Simulation summary

r²SCAN+rVV10 gives Cr1 O2 (space group Pmmn) a bulk modulus B of 85 GPa. Experimentally, Cr1 O2 (P42/mnm) has a bulk modulus of 235 GPa (powder, high-pressure X-ray diffraction).
r²SCAN gives Co4 In2 Pd2 Sc3 Sn1 (space group Immm) a bulk modulus B of 119 GPa.
r²SCAN gives Ti1 V1 Zn6 (space group Fm$\bar{3}$m) a bulk modulus B of 106 GPa.
r²SCAN+U+rVV10 gives Fe$_3$O$_3$(PO$_4$)·3H$_2$O (space group P1) a bulk modulus B of 62 GPa.
r²SCAN gives NaSr3Nb6W3Te3O36 (space group P-3m1) a bulk modulus B of 83 GPa.
r²SCAN gives Fe1 Ti2 W13 (space group R$\bar{3}$m) a bulk modulus B of 277 GPa.
r²SCAN+rVV10 predicts that H8 N2 O3 Re1 (space group P1) has a bulk modulus B of 63 GPa.
r²SCAN+D4 predicts that Bi1 Cd1 Li1 (space group F$\bar{4}$3m) has a bulk modulus B of 38 GPa.
r²SCAN+U+rVV10 gives LiV3OF11 (space group P21) a bulk modulus B of 32 GPa.
r²SCAN predicts that fluorite-type CoSi$_2$ (space group Fm$\bar{3}$m) has a bulk modulus B of 198 GPa. Experimentally, CoSi2 (Fm-3m) has a bulk modulus of 158 GPa (298 K, 660 A film on Si(100), from fitted C11 and C12, Brillouin scattering).
r²SCAN gives SiBCP (space group R3m) a bulk modulus B of 191 GPa.
r²SCAN+rVV10 gives In1 Li5 Te4 (space group P$\bar{4}$2m) a bulk modulus B of 28 GPa.
r²SCAN predicts that CuVO3 (space group R3c) has a bulk modulus B of 155 GPa.
r²SCAN+rVV10 gives O3 Ta2 (space group P4/m) a bulk modulus B of 244 GPa.
r²SCAN predicts that Al4 Ga5 Mn4 Si2 (space group P$\bar{1}$) has a bulk modulus B of 81 GPa.
r²SCAN predicts that Ba1 Cs3 K7 Sb4 (space group R3m) has a bulk modulus B of 15 GPa.